formula & symmetry & case & measured & theory & remark & result \\
\hline
Ta3Mo & Immm & on the lattice of Zr3Mo & - & SevenNet-0 (machine-learned potential) & doubtful: it relaxed to a cell whose proportions differ from the given one's by over 8%; without LO-TO splitting & top zone-centre optical mode 99 1/cm \\
La4Ag3Zn & P4/mmm & - & - & revTPSS & - & DOS near E$_F$ (about ±0.2 eV) 1.085 states/eV per atom \\
rhombohedral AuSr$_2$O$_2$Cl & R$\bar{3}$m, No. 166 & - & - & r2SCAN & - & formation energy per atom -2.32 eV per atom \\
trigonal IrLiS$_2$ & P3m1, No. 156 & - & - & r2SCAN & - & V/N 17.2 A^3/atom \\
Ba2Ag2Bi2SeS5 & Pm & - & - & HSE06 & - & formation energy per atom -0.98 eV per atom \\
tetragonal Sn$_2$NbZrSb$_2$ & P4mm, No. 99 & - & - & HSE06 & - & calculated VBM–CBM gap 0.00 eV \\
RuAl2 & Fddd & - & band gap = 0.3 eV (polycrystal, 95% dense, Arrhenius fit of resistivity above 500 K) & PBEsol & doubtful: the gap is so narrow that the bands may be crossed or inverted & calculated VBM–CBM gap 0.08 eV \\
triclinic LiCl$_2$ & P$\bar{1}$, No. 2 & - & - & r2SCAN & doubtful; without LO-TO splitting & top zone-centre optical mode 490 1/cm \\
CaIr2SiSn & I4mm & - & - & LAK & - & DOS near E$_F$ (about ±0.2 eV) 0.268 states/eV per atom \\
LiCu2PSe4 & I-42m & - & - & r2SCANh & - & calculated lowest direct band-gap energy E$_{dir}$ 1.927 eV \\
tetragonal HgAu$_2$GeTe$_4$ & I$\bar{4}$2m, No. 121 & -1% strain applied along the [100] axis & - & OFR2 & - & DOS near E$_F$ (about ±0.2 eV) 0.136 states/eV per atom \\
ReRh2 & Cmcm & -2% biaxial strain in the (010) plane & - & r2SCAN & - & softest optical mode frequency at q = 0 (negative if unstable) 98.42 1/cm \\
InGa3PBi3 & Pmm2 & - & - & vdW-DF3-opt1 & - & V/N 30.1 A^3/atom \\
Sr2NaLaIr & P4/mmm & - & - & PBEsol & - & bulk modulus 31 GPa \\
Pd2Au2Zn & I4/mmm & - & - & PBEsol & - & single-crystal elastic constant C33 204.7 GPa; single-crystal elastic constant C44 74.16 GPa; isotropic Poisson ratio (VRH) 0.379; longitudinal wave speed c$_L$ in a polycrystal 4.032 km/s; isotropic aggregate V$_S$ 1.778 km/s; Debye characteristic temperature from elastic data 241.4 K \\
triclinic Sb$_3$AsNb$_4$O$_{16}$ & P1, No. 1 & - & - & r2SCAN+D3(BJ) & doubtful & conduction-band effective mass 1.96 m_e \\
cubic ordered Hf$_{0.25}$Zr$_{0.75}$Zn & Im$\bar{3}$m, No. 229 & - & - & SCAN & - & DOS near E$_F$ (about ±0.2 eV) 0.243 states/eV per atom \\
rhombohedral MgCaSe$_2$ & R3m, No. 160 & - & - & GLLB-SC & - & conduction-band effective mass 0.73 m_e \\
tetragonal CdBeO$_2$ & I$\bar{4}$2d, No. 122 & at 12 GPa & - & evGW0@r2SCAN & - & calculated lowest direct band-gap energy E$_{dir}$ 3.594 eV \\
tetragonal Mo$_2$Ti$_2$C$_3$ & I4/mmm, No. 139 & - & - & HSE06 & - & calculated VBM–CBM gap 0.00 eV \\
Sn & Cmce & - & Sn (α (gray tin), Fd-3m): band gap = 0.0 eV (zero-gap) & HSE06 & - & calculated VBM–CBM gap 0.00 eV \\
tetragonal Cu$_5$Ag & P4/mmm, No. 123 & -0.75% strain applied along the [110] axis & - & r2SCAN & - & DOS near E$_F$ (about ±0.2 eV) 0.289 states/eV per atom \\
HfV5 & Cmmm & - & - & PBEsol & without LO-TO splitting & top zone-centre optical mode 259 1/cm \\
orthorhombic BiLi$_3$Te$_4$ & Cmmm, No. 65 & - & - & r2SCAN+SOC & doubtful: it includes the strain energy of another functional's geometry & formation energy per atom -0.58 eV per atom \\